First-principles data

PW91 gives rhombohedral GeSe (R3m) a GH of 24.90 GPa, a VRH-averaged elastic modulus E of 61.11 GPa, an elastic constant C11 of 98.11 GPa, an elastic constant C12 of 24.74 GPa and an elastic constant C13 of 22.57 GPa. DFT (PBEsol) predicts that PbCdRh₂Li₄ (No. 160) has an E_form of -0.2 eV per atom. GFN1-xTB (tight binding) gives SnSi₄C₅ (No. 156) ((0001)-plane biaxial strain: +0.75%) a calculated E_gap of 2.0 eV. revPBE predicts that MgZnTi2O6 (Cm) (remark: doubtful: it includes the strain energy of another functional's geometry) has an E_form of -2.4 eV per atom. Stillinger-Weber (force field) predicts that Hg₄SSe₂Te (No. 38) has a V/N of 29 Å^3/atom. DFT (r2SCAN) predicts that ErNbC2 (R-3m) has a calculated E_gap of 0.0 eV. PET-OMat-S (machine-learned potential) gives spinel Co₂NiS₄ a V/N of 15 Å^3/atom. PBEsol+D3(BJ) predicts that wurtzite ZnS (P63mc) (-1.5% biaxial strain in the (0001) plane) has a V/N of 18 Å^3/atom. As measured, unstrained ZnS (P63mc) has a volume of 19.81 Å³/atom (diffraction). DFT (PBEsol) gives SnSi₂C₃ (No. 44) an E_form of 0.1 eV per atom. DFT (PBEsol) gives Mo₂WNb₂ (No. 12) (+1.2% uniaxial strain parallel to [010]) a unit cell dimension a of 13.09 angstrom, a b-axis lattice constant of 4.543 angstrom, a lattice parameter c of 2.756 angstrom, a mass per unit volume of 11.49 g/cm3, a ⟨dNN⟩ of 2.709 angstrom and a min. Mo–1NN distance of 2.675 angstrom. DFT (PBE) gives Ge2N2O (Cmc21) (+1.6% biaxial strain in the (001) plane) a V/N of 15 Å^3/atom. Experiment gives unstrained Ge2N2O (Cmc21) a volume of 13.68 Å³/atom (diffraction). r2SCAN+D3(BJ) predicts that W₂SSe₂Te (No. 156) has an E_form of -0.5 eV per atom.